Simulation summary

Formula  Symmetry  System  Method  Remark  Result  measured
Gd2CoAl4Ge2(001) surface  I4/mmm  9.7 Å thin film  r2SCAN meta-GGA  -  surface energy 0.92 J/m²  -
L12 CrPt3  Pm-3m  Zr substituting for Cr, 1 in 8  r2SCAN-L  doubtful: it includes the strain energy of another functional's geometry  substitution energy -2.95 eV  -
RbEuS2O8  C2/c  -  r2SCAN meta-GGA  -  largest spin moment on one atom 6.074 μB  -
Y3N2  R-3m  neutral C interstitial, 35-atom cell, N-rich  r2SCAN meta-GGA  -  defect formation energy -1.02 eV  -
TiCu2F8  P-3m1  -  SevenNet-0 (machine-learned potential)  -  energy of formation -2.22 eV per atom  -
Cd3STe2(11-20) surface  P3m1  11.1 Å thin film  r2SCAN+D3(BJ)-ATM  -  surface energy 0.33 J/m²  -
Mo2V2S7Se  P1  -  r2SCAN meta-GGA  -  density of states within about 0.4 eV of the Fermi level 0.514 states/eV per atom  -
BaAs  P-62m  -  SCAN+rVV10  doubtful: it includes the strain energy of another functional's geometry  energy of formation -1.26 eV per atom  -
rhombohedral LaCuO3  -  -  HSE06 hybrid DFT  -  density of states within about 0.4 eV of the Fermi level 0.181 states/eV per atom  -
Ta4Nb  I4/m  (001) surface, 11.5 Å film  rev-vdW-DF2  doubtful: it includes the strain energy of another functional's geometry  surface energy 2.83 J/m²  -
Sr2LuWO6  C2/m  -  HSE06 hybrid DFT  -  density of states within about 0.4 eV of the Fermi level 0.321 states/eV per atom  -
Zn2SnAs3  Cc  neutral tin monovacancy, 36 atoms per supercell  r2SCAN meta-GGA  -  mean outward shift of the defect site's first shell of neighbours -0.772 Å; largest shift of a host atom 2.436 Å  -
PdGeS3  Cmc2_1  isolated sheet, 2 ML  rev-vdW-DF2  -  cleavage energy 0.28 J/m²  -
keatite (SiO2)  P43212  -  TM  doubtful: it includes the strain energy of another functional's geometry  energy of formation -2.83 eV per atom  SiO2 (P3121): formation enthalpy -910.9 kJ/mol (298 K, Kubaschewski thermochemical tables)
Sc3Ru2IrAl3  P-62m  neutral scandium monovacancy, vs. pure elements, 27 atoms/cell  DFT (PBEsol)  -  defect formation energy 3.65 eV  -
ordered In0.6Al0.4P0.8Sb0.2  Cm  neutral aluminum monovacancy (next to 1 P and 3 Sb), vs. pure elements, 30 atoms/cell  HSE06 hybrid DFT  doubtful: it includes the strain energy of another functional's geometry  defect formation energy 3.31 eV  -
Ir2CoPt  P4mm  -  r2SCAN meta-GGA  -  density of states within about 0.2 eV of the Fermi level 0.984 states/eV per atom; mean Fermi velocity 4.055 10⁵ m/s; spin polarisation near the Fermi level -17.99 %; largest spin moment on one atom 1.916 μB  -
W2Fe3Al2  R3m  manganese substituting for iron (site 1 of 3), sublattice concentration 1/12  DFT (PBEsol)  -  lattice constant a 4.043 Å; lattice constant c 19.60 Å; mean distance from the doped site to its 11 nearest neighbours 2.570 Å; change in volume per atom 0.245 %  -
Pd4Pt2Ge3  Amm2  -  vdW-DF2  -  energy of formation -0.32 eV per atom  -
ordered PbSnSe0.5Te1.5(010) surface  C2/m  6.7 Å thin film  DFT (PBEsol)  -  work function 4.24 eV  -
Mn2CoZn(110) surface  P4mm  8.0 Å thin film  DFT (PBEsol)  doubtful  surface energy 2.50 J/m²  -
ZrNb2N  P4/nmm  -  r2SCAN meta-GGA  -  volume 15.4 Å³ per atom  -
AlNbO4  C2/c  (010) surface, 10.1 Å film  HSEsol  -  theoretical smallest direct gap 4.532 eV  -
Mo2VSnS8  P3m1  -  HSE06 hybrid DFT  -  density of states within about 0.4 eV of the Fermi level 0.064 states/eV per atom; spin polarisation near the Fermi level 28.47 %; largest spin moment on one atom 1.173 μB  -